Formula  Space group  Case  experiment  Functional  Volume [A^3/atom]
Hf2ZrCo  Cmc21  -1.6% uniaxial strain along [100]  -  PET-MAD-S 1.6 (machine-learned potential)  19.2
caesium hexafluoroplatinate(IV)  Fm$\bar{3}$m, #225  -  -  LDA  17.8
K$_4$Cu$_2$AsSb  Amm2, #38  -  -  HSE  30.9
W2Mo2Se3Te5  P3m1  -1.5% biaxial strain in the (0001) plane  -  rev-vdW-DF2  22.9
ZnSnSCl$_2$  Cmcm, #63  -  -  r²SCAN+rVV10  22.3
Ga$_2$Al$_4$N$_5$P  P3m1, #156  -  -  LDA  11.8
KNaBeGeCl$_6$  R3, #146  -  -  HSE  29.5
RbKNaSb  P$\bar{6}$m2, #187  -  -  r²SCAN  39.6
palladium monogermanide  P6$_3$/mmc, #194  -  PdGe (Pnma): volume 15.75 Å³/atom (diffraction)  r²SCAN  16.8
Ba$_2$Zn$_2$PSbO  Cm, #8  -  -  r²SCAN  23.9
YIr$_3$Si$_2$  P6/mmm, #191  -  -  GGA-PBEsol  16.0
potassium hexaiodotellurate(IV)  R$\bar{3}$, #148  -  -  optB88-vdW  43.5